Simulation summary

We ran HSE06 hybrid DFT on monoclinic Cu2SiTe3 (Cc) and found that its theoretical minimum direct band gap is 1.00 eV and its theoretical energy gap including spin-orbit interaction is 0.68 eV.

When MgZn2O3 (Cmc21) is calculated with HSE06 hybrid DFT, the theoretical minimum direct band gap is 3.45 eV. Measurements on MgZn2O3 (alloy, P63mc) find a band gap of 3.99 eV (film, optical transmission).

We ran r2SCAN meta-GGA on orthorhombic potassium triniobate (Cmcm) and found that its theoretical minimum direct band gap is 3.24 eV.

When Ga2SnTe (I-42d) is calculated with r²SCANh, the theoretical minimum direct band gap is 0.75 eV, the theoretical energy gap including spin-orbit interaction is 0.57 eV, the calculated density is 5.39 g/cm³ and the energy relative to the most stable decomposition products is 33 meV atom⁻¹.